First-principles data

## InGaS (P-3m1)
PET-MAD, harmonic, on a structure that the potential relaxed and DFT didn't results
lowest Γ-point optical phonon frequency from a machine-learned potential (negative if imaginary): 2 cm-1
MLIP highest zone-center phonon frequency without the non-analytical correction: 362 cm-1
lowest phonon frequency at cell-doubling wavevectors from a machine-learning potential (negative if imaginary): -36 cm-1
frequency of the most unstable phonon mode with a machine-learned interatomic potential (negative, or 0 if all modes are stable): -36 cm-1
phonon ω$_{max}$ (MLIP): 379 cm-1

## ordered Sc$_{0.8}$Al$_{0.2}$N (I4/m)
PET-MAD, harmonic, on a structure that the potential relaxed and DFT didn't results
lowest Γ-point optical phonon frequency from a machine-learned potential (negative if imaginary): 80 cm-1
MLIP highest zone-center phonon frequency without the non-analytical correction: 607 cm-1
lowest phonon frequency at cell-doubling wavevectors from a machine-learning potential (negative if imaginary): 76 cm-1
frequency of the most unstable phonon mode with a machine-learned interatomic potential (negative, or 0 if all modes are stable): 0 cm-1
phonon ω$_{max}$ (MLIP): 723 cm-1
average phonon frequency from a machine-learning interatomic potential: 387 cm-1

## AgGa4P3Se2 (C2/c)
PET-MAD, harmonic, on a structure that the potential relaxed and DFT didn't results
lowest Γ-point optical phonon frequency from a machine-learned potential (negative if imaginary): 14 cm-1
MLIP highest zone-center phonon frequency without the non-analytical correction: 378 cm-1
lowest phonon frequency at cell-doubling wavevectors from a machine-learning potential (negative if imaginary): 7 cm-1
frequency of the most unstable phonon mode with a machine-learned interatomic potential (negative, or 0 if all modes are stable): 0 cm-1
phonon ω$_{max}$ (MLIP): 379 cm-1
average phonon frequency from a machine-learning interatomic potential: 196 cm-1

## hafnium nickel arsenide (HfNiAs$_2$) (P6$_3$/mmc)
PET-MAD, harmonic, on a structure that the potential relaxed and DFT didn't results
lowest Γ-point optical phonon frequency from a machine-learned potential (negative if imaginary): 32 cm-1
MLIP highest zone-center phonon frequency without the non-analytical correction: 250 cm-1
lowest phonon frequency at cell-doubling wavevectors from a machine-learning potential (negative if imaginary): 20 cm-1
frequency of the most unstable phonon mode with a machine-learned interatomic potential (negative, or 0 if all modes are stable): 0 cm-1
phonon ω$_{max}$ (MLIP): 256 cm-1
average phonon frequency from a machine-learning interatomic potential: 164 cm-1

## platinum phosphide (Pt$_3$P$_4$) (Cc)
PET-MAD, harmonic, on a structure that the potential relaxed and DFT didn't results
lowest Γ-point optical phonon frequency from a machine-learned potential (negative if imaginary): 19 cm-1
MLIP highest zone-center phonon frequency without the non-analytical correction: 475 cm-1
lowest phonon frequency at cell-doubling wavevectors from a machine-learning potential (negative if imaginary): -15 cm-1
frequency of the most unstable phonon mode with a machine-learned interatomic potential (negative, or 0 if all modes are stable): -15 cm-1
phonon ω$_{max}$ (MLIP): 477 cm-1

## elemental gallium (R-3m)
PET-MAD, harmonic, on a structure that the potential relaxed and DFT didn't results
lowest Γ-point optical phonon frequency from a machine-learned potential (negative if imaginary): 110 cm-1
MLIP highest zone-center phonon frequency without the non-analytical correction: 182 cm-1
lowest phonon frequency at cell-doubling wavevectors from a machine-learning potential (negative if imaginary): 24 cm-1
frequency of the most unstable phonon mode with a machine-learned interatomic potential (negative, or 0 if all modes are stable): 0 cm-1
phonon ω$_{max}$ (MLIP): 201 cm-1
average phonon frequency from a machine-learning interatomic potential: 119 cm-1
experiment: Ga (Cmce): highest zone-centre phonon = 246 cm⁻¹ (Raman scattering)

## Sr2FeAuS4 (Pmm2)
PET-OMat, harmonic, on a structure that the potential relaxed and DFT didn't results
lowest Γ-point optical phonon frequency from a machine-learned potential (negative if imaginary): 14 cm-1
MLIP highest zone-center phonon frequency without the non-analytical correction: 366 cm-1
lowest phonon frequency at cell-doubling wavevectors from a machine-learning potential (negative if imaginary): 11 cm-1
frequency of the most unstable phonon mode with a machine-learned interatomic potential (negative, or 0 if all modes are stable): 0 cm-1
phonon ω$_{max}$ (MLIP): 367 cm-1
average phonon frequency from a machine-learning interatomic potential: 167 cm-1

## yttrium copper oxide (YCu$_3$O$_3$) (P2/c)
PET-MAD, harmonic, on a structure that the potential relaxed and DFT didn't results
lowest Γ-point optical phonon frequency from a machine-learned potential (negative if imaginary): 41 cm-1
MLIP highest zone-center phonon frequency without the non-analytical correction: 668 cm-1
lowest phonon frequency at cell-doubling wavevectors from a machine-learning potential (negative if imaginary): 24 cm-1
frequency of the most unstable phonon mode with a machine-learned interatomic potential (negative, or 0 if all modes are stable): 0 cm-1
phonon ω$_{max}$ (MLIP): 677 cm-1
average phonon frequency from a machine-learning interatomic potential: 286 cm-1

## titanium ruthenium phosphide (TiRu$_2$P$_3$) (P2$_1$/c)
PET-MAD, harmonic, on a structure that the potential relaxed and DFT didn't results
lowest Γ-point optical phonon frequency from a machine-learned potential (negative if imaginary): 87 cm-1
MLIP highest zone-center phonon frequency without the non-analytical correction: 436 cm-1
lowest phonon frequency at cell-doubling wavevectors from a machine-learning potential (negative if imaginary): 59 cm-1
frequency of the most unstable phonon mode with a machine-learned interatomic potential (negative, or 0 if all modes are stable): 0 cm-1
phonon ω$_{max}$ (MLIP): 436 cm-1
average phonon frequency from a machine-learning interatomic potential: 244 cm-1

## AlC (R-3m)
PET-MAD, harmonic, on a structure that the potential relaxed and DFT didn't results
lowest Γ-point optical phonon frequency from a machine-learned potential (negative if imaginary): 66 cm-1
MLIP highest zone-center phonon frequency without the non-analytical correction: 1867 cm-1
lowest phonon frequency at cell-doubling wavevectors from a machine-learning potential (negative if imaginary): 25 cm-1
frequency of the most unstable phonon mode with a machine-learned interatomic potential (negative, or 0 if all modes are stable): 0 cm-1
phonon ω$_{max}$ (MLIP): 1867 cm-1
average phonon frequency from a machine-learning interatomic potential: 495 cm-1

## TaSn (P6/mmm)
PET-MAD, harmonic, on a structure that the potential relaxed and DFT didn't results
lowest Γ-point optical phonon frequency from a machine-learned potential (negative if imaginary): 92 cm-1
MLIP highest zone-center phonon frequency without the non-analytical correction: 215 cm-1
lowest phonon frequency at cell-doubling wavevectors from a machine-learning potential (negative if imaginary): -34 cm-1
frequency of the most unstable phonon mode with a machine-learned interatomic potential (negative, or 0 if all modes are stable): -34 cm-1
phonon ω$_{max}$ (MLIP): 222 cm-1

## bismuth titanium oxide (BiTiO$_3$) (Fd-3m)
PET-MAD, harmonic, on a structure that the potential relaxed and DFT didn't results
lowest Γ-point optical phonon frequency from a machine-learned potential (negative if imaginary): -143 cm-1
MLIP highest zone-center phonon frequency without the non-analytical correction: 766 cm-1
lowest phonon frequency at cell-doubling wavevectors from a machine-learning potential (negative if imaginary): -114 cm-1
frequency of the most unstable phonon mode with a machine-learned interatomic potential (negative, or 0 if all modes are stable): -143 cm-1
phonon ω$_{max}$ (MLIP): 781 cm-1

## zinc scandium nitride (Zn$_3$Sc$_2$N$_4$) (P6$_3$/mmc)
PET-MAD, harmonic, on a structure that the potential relaxed and DFT didn't results
lowest Γ-point optical phonon frequency from a machine-learned potential (negative if imaginary): 52 cm-1
MLIP highest zone-center phonon frequency without the non-analytical correction: 627 cm-1
lowest phonon frequency at cell-doubling wavevectors from a machine-learning potential (negative if imaginary): 29 cm-1
frequency of the most unstable phonon mode with a machine-learned interatomic potential (negative, or 0 if all modes are stable): 0 cm-1
phonon ω$_{max}$ (MLIP): 740 cm-1
average phonon frequency from a machine-learning interatomic potential: 330 cm-1

## Sn2BiF (P21/m)
PET-MAD, harmonic, on a structure that the potential relaxed and DFT didn't results
lowest Γ-point optical phonon frequency from a machine-learned potential (negative if imaginary): 31 cm-1
MLIP highest zone-center phonon frequency without the non-analytical correction: 213 cm-1
lowest phonon frequency at cell-doubling wavevectors from a machine-learning potential (negative if imaginary): 19 cm-1
frequency of the most unstable phonon mode with a machine-learned interatomic potential (negative, or 0 if all modes are stable): 0 cm-1
phonon ω$_{max}$ (MLIP): 357 cm-1
average phonon frequency from a machine-learning interatomic potential: 124 cm-1

## Cu2RhO2F (P21/m)
PET-MAD, harmonic, on a structure that the potential relaxed and DFT didn't results
lowest Γ-point optical phonon frequency from a machine-learned potential (negative if imaginary): 97 cm-1
MLIP highest zone-center phonon frequency without the non-analytical correction: 684 cm-1
lowest phonon frequency at cell-doubling wavevectors from a machine-learning potential (negative if imaginary): 31 cm-1
frequency of the most unstable phonon mode with a machine-learned interatomic potential (negative, or 0 if all modes are stable): 0 cm-1
phonon ω$_{max}$ (MLIP): 685 cm-1
average phonon frequency from a machine-learning interatomic potential: 327 cm-1

## potassium iron telluride (K$_4$FeTe$_3$) (P2$_1$/m)
PET-OMat, harmonic, on a structure that the potential relaxed and DFT didn't results
lowest Γ-point optical phonon frequency from a machine-learned potential (negative if imaginary): 26 cm-1
MLIP highest zone-center phonon frequency without the non-analytical correction: 237 cm-1
lowest phonon frequency at cell-doubling wavevectors from a machine-learning potential (negative if imaginary): 14 cm-1
frequency of the most unstable phonon mode with a machine-learned interatomic potential (negative, or 0 if all modes are stable): 0 cm-1
phonon ω$_{max}$ (MLIP): 237 cm-1
average phonon frequency from a machine-learning interatomic potential: 90 cm-1

## Ga$_2$SiTe$_5$ (Cmc2$_1$)
PET-MAD, harmonic, on a structure that the potential relaxed and DFT didn't results
lowest Γ-point optical phonon frequency from a machine-learned potential (negative if imaginary): 35 cm-1
MLIP highest zone-center phonon frequency without the non-analytical correction: 373 cm-1
lowest phonon frequency at cell-doubling wavevectors from a machine-learning potential (negative if imaginary): 19 cm-1
frequency of the most unstable phonon mode with a machine-learned interatomic potential (negative, or 0 if all modes are stable): 0 cm-1
phonon ω$_{max}$ (MLIP): 386 cm-1
average phonon frequency from a machine-learning interatomic potential: 140 cm-1

## cadmium beryllium oxide (CdBe$_2$O$_3$) (Pca2$_1$)
PET-MAD, harmonic, on a structure that the potential relaxed and DFT didn't results
lowest Γ-point optical phonon frequency from a machine-learned potential (negative if imaginary): 37 cm-1
MLIP highest zone-center phonon frequency without the non-analytical correction: 1006 cm-1
lowest phonon frequency at cell-doubling wavevectors from a machine-learning potential (negative if imaginary): 19 cm-1
frequency of the most unstable phonon mode with a machine-learned interatomic potential (negative, or 0 if all modes are stable): 0 cm-1
phonon ω$_{max}$ (MLIP): 1020 cm-1
average phonon frequency from a machine-learning interatomic potential: 484 cm-1

## lanthanum zinc phosphide (La$_2$Zn$_3$P$_4$) (P2$_1$/m)
PET-MAD, harmonic, on a structure that the potential relaxed and DFT didn't results
lowest Γ-point optical phonon frequency from a machine-learned potential (negative if imaginary): 57 cm-1
MLIP highest zone-center phonon frequency without the non-analytical correction: 342 cm-1
lowest phonon frequency at cell-doubling wavevectors from a machine-learning potential (negative if imaginary): 33 cm-1
frequency of the most unstable phonon mode with a machine-learned interatomic potential (negative, or 0 if all modes are stable): 0 cm-1
phonon ω$_{max}$ (MLIP): 343 cm-1
average phonon frequency from a machine-learning interatomic potential: 179 cm-1

## aluminum tantalum nitride (AlTa$_3$N$_6$) (C2/m)
a learned potential, harmonic, on a structure that the potential relaxed and DFT didn't results
lowest Γ-point optical phonon frequency from a machine-learned potential (negative if imaginary): 44 cm-1
MLIP highest zone-center phonon frequency without the non-analytical correction: 1005 cm-1
lowest phonon frequency at cell-doubling wavevectors from a machine-learning potential (negative if imaginary): 25 cm-1
frequency of the most unstable phonon mode with a machine-learned interatomic potential (negative, or 0 if all modes are stable): 0 cm-1
phonon ω$_{max}$ (MLIP): 1014 cm-1
average phonon frequency from a machine-learning interatomic potential: 422 cm-1

## Ca3HfO5 (P21/c)
PET-MAD, harmonic, on a structure that the potential relaxed and DFT didn't results
lowest Γ-point optical phonon frequency from a machine-learned potential (negative if imaginary): 40 cm-1
MLIP highest zone-center phonon frequency without the non-analytical correction: 669 cm-1
lowest phonon frequency at cell-doubling wavevectors from a machine-learning potential (negative if imaginary): 26 cm-1
frequency of the most unstable phonon mode with a machine-learned interatomic potential (negative, or 0 if all modes are stable): 0 cm-1
phonon ω$_{max}$ (MLIP): 670 cm-1
average phonon frequency from a machine-learning interatomic potential: 315 cm-1

## In7Si2 (P21/m)
PET-MAD, harmonic, on a structure that the potential relaxed and DFT didn't results
lowest Γ-point optical phonon frequency from a machine-learned potential (negative if imaginary): 6 cm-1
MLIP highest zone-center phonon frequency without the non-analytical correction: 515 cm-1
lowest phonon frequency at cell-doubling wavevectors from a machine-learning potential (negative if imaginary): -19 cm-1
frequency of the most unstable phonon mode with a machine-learned interatomic potential (negative, or 0 if all modes are stable): -19 cm-1
phonon ω$_{max}$ (MLIP): 515 cm-1

## palladium silicide (Pd$_8$Si) (Cmmm)
PET-MAD, harmonic, on a structure that the potential relaxed and DFT didn't results
lowest Γ-point optical phonon frequency from a machine-learned potential (negative if imaginary): 66 cm-1
MLIP highest zone-center phonon frequency without the non-analytical correction: 362 cm-1
lowest phonon frequency at cell-doubling wavevectors from a machine-learning potential (negative if imaginary): -24 cm-1
frequency of the most unstable phonon mode with a machine-learned interatomic potential (negative, or 0 if all modes are stable): -24 cm-1
phonon ω$_{max}$ (MLIP): 364 cm-1

## BaSnSb2S6 (C2/c)
PET-MAD, harmonic, on a structure that the potential relaxed and DFT didn't results
lowest Γ-point optical phonon frequency from a machine-learned potential (negative if imaginary): 17 cm-1
MLIP highest zone-center phonon frequency without the non-analytical correction: 364 cm-1
lowest phonon frequency at cell-doubling wavevectors from a machine-learning potential (negative if imaginary): 9 cm-1
frequency of the most unstable phonon mode with a machine-learned interatomic potential (negative, or 0 if all modes are stable): 0 cm-1
phonon ω$_{max}$ (MLIP): 364 cm-1
average phonon frequency from a machine-learning interatomic potential: 175 cm-1